Calculated properties

compound & space group & system & method & remark & result & expt. \\
\hline
SnBa$_3$S$_4$ & Pmm2 & - & HSE06 & - & cell length a 4.423 Å; unit cell dimension b 12.42 Å; c-axis lattice parameter 4.557 Å & - \\
Zn$_4$Au$_8$Ba & C2/m & Ag substituting for Au (14-fold site), 1 in 16 & r2SCAN & - & cell length a 10.82 Å; unit cell dimension b 9.349 Å; c-axis lattice parameter 5.412 Å; ⟨d⟩ from the doped site to its 14 NNs 3.062 Å; change in average atomic volume 0.037 % & - \\
VInMgO$_4$ & Imma & Pb substituting for In, 1 in 4 & r2SCAN & - & cell length a 6.053 Å; unit cell dimension b 6.293 Å; c-axis lattice parameter 8.884 Å; ⟨d⟩ from the doped site to its 6 NNs 2.398 Å; change in average atomic volume 2.463 % & - \\
Hg$_2$Cd$_4$Se$_5$Te & P3m1 & In substituting for Cd (site 4 of 4), 1 in 16 & r2SCAN & - & cell length a 4.422 Å; c-axis lattice parameter 21.51 Å; ⟨d⟩ from the doped site to its 4 NNs 2.659 Å; change in average atomic volume 0.720 % & - \\
Al$_3$FeLa$_3$Si$_2$ & P31m & Ge substituting for Si, 1 in 6 & r2SCAN & - & cell length a 7.162 Å; c-axis lattice parameter 4.404 Å; ⟨d⟩ from the doped site to its 9 NNs 3.041 Å; change in average atomic volume 0.370 % & - \\
SnAg$_2$Au & P4/mmm & - & r2SCAN & - & cell length a 4.148 Å; c-axis lattice parameter 4.383 Å & - \\
SrNbIr & P4/nmm & - & r2SCAN & - & cell length a 4.560 Å; c-axis lattice parameter 7.348 Å & - \\
Cm$_3$CdO$_4$ & R$\bar{3}$m & - & PBEsol & - & cell length a 6.905 Å; c-axis lattice parameter 8.556 Å & - \\
Ga2Al4P5Se & Cm & far pair & r2SCAN & - & cell length a 13.55 Å; unit cell dimension b 7.789 Å; c-axis lattice parameter 11.70 Å; minimum distance between the two selenium atoms 5.487 Å & - \\
Co$_3$MnLa$_2$As$_4$ & P$\bar{4}$m2 & P substituting for As (site 2 of 3), 1 in 16 & r2SCAN & not the ground state & cell length a 4.206 Å; c-axis lattice parameter 9.894 Å; ⟨d⟩ from the doped site to its 4 NNs 2.265 Å; change in average atomic volume -0.478 % & - \\
AgC2N3 & Pnma & Te substituting for Ag, 1 in 8 & PBEsol & - & cell length a 16.15 Å; unit cell dimension b 3.507 Å; c-axis lattice parameter 7.245 Å; ⟨d⟩ from the doped site to its 2 NNs 2.207 Å; change in average atomic volume 10.52 % & - \\
Al$_2$GaSb$_3$ & Cc & B substituting for Ga, 1 in 6 & r2SCAN & - & cell length a 7.491 Å; unit cell dimension b 12.98 Å; c-axis lattice parameter 7.478 Å; ⟨d⟩ from the doped site to its 4 NNs 2.364 Å; change in average atomic volume -2.351 % & - \\
hexagonal Nb$_5$Si$_3$ & - & W substituting for Si, 8.33% W & r2SCAN & - & cell length a 7.560 Å; c-axis lattice parameter 5.272 Å; ⟨d⟩ from the doped site to its 11 NNs 2.788 Å; change in average atomic volume 1.220 % & - \\
Na$_2$BSO$_4$F$_3$ & P$\bar{1}$ & - & HSE06 & - & cell length a 6.668 Å; unit cell dimension b 6.657 Å; c-axis lattice parameter 6.693 Å & a = 6.603, b = 6.633, c = 6.635 Å (powder X-ray diffraction, on the paper's own axes) \\
Ni$_5$Co$_4$Fe$_3$ & P2/m & Pt substituting for Ni (site 1 of 3), 1 in 10 & r2SCAN & - & cell length a 5.006 Å; unit cell dimension b 3.569 Å; c-axis lattice parameter 7.861 Å; ⟨d⟩ from the doped site to its 12 NNs 2.559 Å; change in average atomic volume 2.431 % & - \\
Zr$_5$Si$_3$ & Fmmm & - & r2SCAN & - & cell length a 9.897 Å; unit cell dimension b 9.900 Å; c-axis lattice parameter 12.48 Å & - \\